DFT results

SevenNet-l3i5 (machine-learned potential) gives cinnabar mercury(II) telluride in P3121, no. 152 an E_f of -0.12 eV/atom. Measurements on HgTe (F-43m) find a formation enthalpy of -33.89 kJ/mol.
GGA-PBE gives W3PdGe2Si3 in Fmm2, no. 42 an E_f of 0.03 eV/atom.
MS2 predicts that fluorite-type PtAl2 in Fm-3m (remark: doubtful: it includes the strain energy of another functional's geometry) has an E_f of -0.83 eV/atom. Measurements on it find a formation enthalpy of -252 kJ/mol (quoted from the de Boer and Pretorius compilations).
PET-OMat-S (machine-learned potential) predicts that TiNbSiGe in Cm, no. 8 has an E_f of -0.40 eV/atom.